Simulation summary

According to PBEsol, Ba2GaNbO6 (Fm-3m, #225) (-1.5% biaxial strain parallel to (111)) has an average volume per atom of 12.7 Å3/atom.
According to r2SCAN, Ge2NbTi3 (I4mm, #107) has an average volume per atom of 16.3 Å3/atom.
At the HSE06 level, AsB2Ga2Sb3 (R3m, #160) shows an average volume per atom of 21.7 Å3/atom.
At the LDA level, KAg3ZrSe4 (P-43m) (-0.8% uniaxial strain along [110]) shows an average volume per atom of 27.9 Å3/atom.
According to HSE06, Ba2O6TaTl (Fm-3m, #225) (-0.8% [001] uniaxial strain) has an average volume per atom of 14.8 Å3/atom.
According to r2SCAN, Be2Cd3S4Te (R3m, #160) has an average volume per atom of 22.6 Å3/atom.
According to PBEsol, Ga4InP2Sb3 (R3m, #160) (external pressure of 1 GPa) has an average volume per atom of 25.7 Å3/atom.
At the r2SCAN level, CuHf2In (P4/mmm, #123) shows an average volume per atom of 18.9 Å3/atom.
According to r2SCAN, CaPt4Y3Zn2 (C2, #5) has an average volume per atom of 20.6 Å3/atom.
According to PET-OMat-S (machine-learned potential), NY2 (R-3m, #166) has an average volume per atom of 20.9 Å3/atom.
According to HSE06, Ca2AgMg (Amm2) has an average volume per atom of 30.6 Å3/atom.
As measured, NbO4Y (C2/c) has a volume of 12.22 Å³/atom (diffraction). According to r2SCAN, fergusonite NbO4Y has an average volume per atom of 12.3 Å3/atom.
At the r2SCAN level, AlAs3Ga7N5 (P3m1, #156) (-4.5% biaxial strain parallel to (0001)) shows an average volume per atom of 14.0 Å3/atom.
According to HSE06, Y2ScInN4 (P4/mmm) (+3% biaxial strain in the (001) plane) has an average volume per atom of 13.9 Å3/atom.
At the PBEsol level, Ca2SSe (P4/mmm, #123) shows an average volume per atom of 23.8 Å3/atom.
According to PBEsol, CMg2Rh6 (Fm-3m, #225) has an average volume per atom of 13.3 Å3/atom.
According to HSE06, AsGa3InPSb2 (Pmm2, #25) (-2% [001] uniaxial strain) has an average volume per atom of 26.3 Å3/atom.
According to HISS, BGaNSb (Cm, #8) has an average volume per atom of 14.6 Å3/atom.
At the PBEsol level, Ti4IrZn (P4/mmm) shows an average volume per atom of 15.3 Å3/atom.
According to LDA, CuGeSr (P63/mmc, #194) (+0.8% biaxial strain parallel to (11-20)) has an average volume per atom of 22.3 Å3/atom.
At the r²SCAN+rVV10+SOC level, NbF4 (I4/mmm) shows an average volume per atom of 12.9 Å3/atom.
Experiment gives unstrained AlAs (F-43m) a volume of 22.67 Å³/atom (diffraction). According to MACE-MPA-0 (machine-learned potential), cubic AlAs (+1% biaxial strain parallel to (111)) has an average volume per atom of 23.7 Å3/atom.
At the PBEsol level, CoFe4Zr (R3m, #160) shows an average volume per atom of 12.6 Å3/atom.
According to PBEsol, SrBi2ZrO6 (R3) (at 4 GPa) has an average volume per atom of 14.9 Å3/atom.
At the EAM (force field) level, MoTa4Ti (C2/m, #12) (+0.75% [100] uniaxial strain) shows an average volume per atom of 17.6 Å3/atom.
According to MS2, Cs2InTe2Tl (Pm, #6) (1:1 superlattice) has an average volume per atom of 44.7 Å3/atom.
At the SCAN+rVV10 level, AlIn3Sb4 (P-43m) shows an average volume per atom of 32.9 Å3/atom.
According to PET-OMat-S (machine-learned potential), AlBi2N5Sc2 (R3m, #160) has an average volume per atom of 13.0 Å3/atom.
At the revTPSS level, AlC2Hf (P4/mmm, #123) shows an average volume per atom of 11.4 Å3/atom.
At the r2SCAN level, S2Sr (I4/mcm, #140) (external pressure of 1.5 GPa) shows an average volume per atom of 23.4 Å3/atom.
At the HSE06 level, BaP2V2 (I4/mmm, #139) shows an average volume per atom of 19.3 Å3/atom.
According to HISS, Cu2Ta3 (I4/mmm, #139) has an average volume per atom of 15.6 Å3/atom.